We ran DFT (PBE) on alpha-quartz GeO2 in P3221, No. 154 and found that its total-energy difference E − E_C2/c is -53.65 meV per atom.
We ran SevenNet-l3i5 (machine-learned potential) on MgHgO2 in P3m1 and found that its isotropic shear modulus μ (Hill approximation) is 27.11 GPa, its E_Hill is 74.21 GPa, its elastic stiffness constant C11 is 125.0 GPa, its elastic stiffness constant C12 is 74.00 GPa, its elastic stiffness constant C13 is 69.48 GPa and its elastic stiffness constant C33 is 180.3 GPa.
When Zr3Si3N8 in R3, No. 146 is calculated with DFT (PBE), the isotropic shear modulus μ (Hill approximation) is 56.39 GPa, the E_Hill is 150.3 GPa, the elastic stiffness constant C11 is 200.8 GPa, the elastic stiffness constant C12 is 117.3 GPa and the elastic stiffness constant C13 is 95.51 GPa.
When CsGeCl3 in R3m is calculated with DFT (LDA), the atomic volume is 27 Å3/atom.
When Ru2PtAg in P3m1, No. 156 (pressure: 12 GPa) is calculated with DFT (PBEsol), the atomic volume is 14 Å3/atom.
We ran DFT (PBEsol) on TaSbS5 in P2/m, No. 10 and found that its atomic volume is 23 Å3/atom.
When HfZr2NbO8 in Pmm2 (-3% uniaxial strain along [100]) is calculated with PET-MAD-S 1.6 (machine-learned potential), the atomic volume is 11 Å3/atom.
We ran MACE-MPA-0 (machine-learned potential) on Na2Au in I4/mcm, No. 140 (remark: without LO-TO splitting) and found that its highest Γ-point phonon frequency is 152 cm^-1.
We ran DFT (LDA) on NbZrTiO6 in P3m1 and found that its net magnetization is 0.1 μ_B/atom.
We ran GLLB-SC on wurtzite CuCl (-1% uniaxial deformation along [11-20]) and found that its calculated smallest valence-to-conduction band gap at the same k-point is 2.531 eV. Experiment gives unstrained CuCl (F-43m) a band gap of 3.4 eV (4 K).
When WMoO6 in Pm, No. 6 (-2.4% uniaxial deformation along [010]) is calculated with rVV10, the calculated smallest valence-to-conduction band gap at the same k-point is 2.586 eV.
We ran PET-OMat-S (machine-learned potential) on NiCu7 in Fm-3m, No. 225 (+2% (001) biaxial strain) and found that its strain energy per atom is 3.379 meV per atom and its average in-plane stress (tensile positive) is 2.159 GPa.